With a Pourbaix diagram (r2SCAN, with tabulated energies of ions and oxides), we obtain for TiGeO₄ (Cmmm, no. 65) (pH: 7) a Pourbaix decomposition energy at pH 7 and 1.23 V of 0.02 eV per atom, a fraction of non-O, non-H atoms dissolved or released as gas at pH 7 and 1.23 V of 50 % and a V(O-containing solid products)/V(parent) at pH 7, E = 1.23 V of 0.5.

Calculations on thiospinel CuIr₂S₄ (Fd-3m, no. 227) with r²SCAN yield a net spin moment of 0.00 μB per atom.

With r²SCAN, we obtain for the (111) surface plane of dihafnium silicide (Hf₂Si) (I4/mcm, no. 140) a work function φ of 3.83 eV.

With r2SCAN, from the optical spectrum, we obtain for Ho₂MnOs₃ (R-3m, no. 166) a Drude plasma energy ħω_p of 3.96 eV.